[r²SCAN] B3 aluminium phosphide: cell parameter a = 5.472 Å, ρ = 2.349 g/cm3, mean NN distance = 2.370 Å, shortest interatomic distance = 2.370 Å [lab value: a = 5.463 Å, density 2.4 g/cm³ (cubic, 300 K)]
[PBEsol] NiFe in R-3m, rhombohedral: cell parameter a = 2.472 Å, length of lattice vector c = 12.21 Å, ρ = 8.829 g/cm3, mean NN distance = 2.472 Å, shortest interatomic distance = 2.472 Å [lab value: NiFe (tetrataenite, P4/mmm): density 8.275 g/cm³ (calculated from cell)]
[PBEsol] red lead (Pb3O4): cell parameter a = 8.825 Å, length of lattice vector c = 6.674 Å [lab value: a = 8.811, c = 6.563 Å]
[PBEsol] Sm2O2Te in I4/mmm, tetragonal: cell parameter a = 3.951 Å, length of lattice vector c = 12.66 Å, ρ = 7.737 g/cm3, mean NN distance = 2.509 Å, shortest interatomic distance = 2.271 Å [lab value: a = 3.996, c = 12.607 Å (powder X-ray diffraction)]
[PBEsol] BaS (barium sulphide) in I4/mmm, tetragonal, Sb_{S} center, +1% equibiaxial strain parallel to (001), Sb doping level 6.25%: cell parameter a = 4.544 Å, length of lattice vector c = 6.376 Å, ⟨dNN⟩ (dopant site, 6-fold coordination) = 3.338 Å, change in average atomic volume = 0.746 %
[LDA] MoRu5 in P-6m2, hexagonal, Co_{Ru} center (site 3 of 3), 5% Co-doped: cell parameter a = 2.684 Å, length of lattice vector c = 12.78 Å, ⟨dNN⟩ (dopant site, 12-fold coordination) = 2.623 Å, change in average atomic volume = -0.887 %
[PBEsol] Bi2O2Se (bismuth oxyselenide) in I4/mmm, tetragonal: cell parameter a = 3.874 Å, length of lattice vector c = 12.15 Å [lab value: a = 3.89 Å (body-centred tetragonal layered, X-ray diffraction)]
[PBE] Bi3AlO6 in R3, rhombohedral, Sn_{Bi} center (site 3 of 3), 1/9 substitution: cell parameter a = 5.798 Å, length of lattice vector c = 14.62 Å, ⟨dNN⟩ (dopant site, 6-fold coordination) = 2.129 Å, change in average atomic volume = -3.022 %
[PBEsol] Li3Ga2 in R-3m, rhombohedral: cell parameter a = 4.342 Å, length of lattice vector c = 13.79 Å, ρ = 3.546 g/cm3, mean NN distance = 2.660 Å, shortest interatomic distance = 2.654 Å [lab value: a = 4.367, c = 13.896 Å (Al2Li3 type)]
[r²SCAN] β-Zr2N2S, As_{S} center, 12.5% As-doped: cell parameter a = 3.617 Å, length of lattice vector c = 12.97 Å, ⟨dNN⟩ (dopant site, 12-fold coordination) = 3.022 Å, change in average atomic volume = 0.782 %
[r²SCAN+D3(BJ)] Sn2GeSe6 in P-3m1, trigonal, Nb_{Sn} center, 1/8 substitution: cell parameter a = 3.748 Å, length of lattice vector c = 18.48 Å, ⟨dNN⟩ (dopant site, 6-fold coordination) = 2.615 Å, change in average atomic volume = -0.527 %
[PBEsol] willemite-II trisilicon tetranitride in I-43d, cubic, Al_{Si} center, 4.17% Al-doped: cell parameter a = 6.471 Å, ⟨dNN⟩ (dopant site, 4-fold coordination) = 1.855 Å, change in average atomic volume = 0.748 %
[PBE] A15 Nb3Ga: cell parameter a = 5.175 Å [lab value: a = 5.165 Å (A15)]
[r²SCAN] ThNi in Pnma, orthorhombic, Mn_{Ni} center (site 2 of 2), 1/16 substitution: cell parameter a = 14.22 Å, b = 4.209 Å, length of lattice vector c = 5.730 Å, ⟨dNN⟩ (dopant site, 9-fold coordination) = 2.898 Å, change in average atomic volume = -0.339 %
[PBEsol] Hf3Nb2CN4 in R-3m: cell parameter a = 3.158 Å, length of lattice vector c = 38.78 Å
[PBEsol] ordered ZnS0.5Se0.5 in R3m, rhombohedral, Bi_{Se} center, 14.3% Bi-doped: cell parameter a = 3.899 Å, length of lattice vector c = 19.39 Å, ⟨dNN⟩ (dopant site, 4-fold coordination) = 2.603 Å, change in average atomic volume = 2.277 %
[PBEsol] Li2AgAuO2 in Fmmm, orthorhombic: cell parameter a = 3.840 Å, b = 12.56 Å, length of lattice vector c = 13.03 Å, ρ = 7.408 g/cm3, mean NN distance = 1.986 Å, mean bond length at the Ag site for 2-fold coordination = 2.098 Å
[PBE] Mg2ZnO3 in Immm, orthorhombic: cell parameter a = 3.029 Å, b = 4.275 Å, length of lattice vector c = 9.073 Å
[r²SCAN] AlSb (aluminium antimonide) in F-43m, cubic: cell parameter a = 6.183 Å, ρ = 4.179 g/cm3, mean NN distance = 2.677 Å, mean bond length at the Sb site for 4-fold coordination = 2.677 Å [lab value: a = 6.14 Å (300 K), density 4.26 g/cm³ (300 K)]
[PBE] Ba2TiNbO6 in P4/mmm, tetragonal, Sn_{Ti} center, 1/4 substitution: cell parameter a = 4.103 Å, length of lattice vector c = 8.215 Å, ⟨dNN⟩ (dopant site, 6-fold coordination) = 2.095 Å, change in average atomic volume = 1.448 %
[PBEsol] ordered InAs0.5Sb0.5 in P3m1, trigonal: cell parameter a = 4.435 Å, length of lattice vector c = 7.302 Å, ρ = 5.690 g/cm3, mean NN distance = 2.681 Å, shortest interatomic distance = 2.638 Å
[PBEsol] stolzite (lead(II) tungstate): cell parameter a = 5.457 Å, length of lattice vector c = 11.94 Å, ρ = 8.502 g/cm3, mean NN distance = 1.925 Å, shortest interatomic distance = 1.791 Å [lab value: a = 5.462, c = 12.048 Å (PbWO4-I, scheelite type), density 8.46 g/cm³ (given as specific gravity)]
[r²SCAN+D3(BJ)] SnF4 (tin tetrafluoride) in I4/mmm, tetragonal: cell parameter a = 4.069 Å, ρ = 5.029 g/cm3, mean NN distance = 1.946 Å, average interlayer spacing = 3.884 Å [lab value: a = 4.048, c = 7.93 Å (SnF4 type), density 4.78 g/cm³ (tetragonal)]
[PBE+D3(BJ)] Ga4Te2SeS in P3m1, trigonal, P_{S} center, 1/4 substitution: cell parameter a = 3.903 Å, length of lattice vector c = 15.86 Å, ⟨dNN⟩ (dopant site, 3-fold coordination) = 2.392 Å, change in average atomic volume = -1.213 %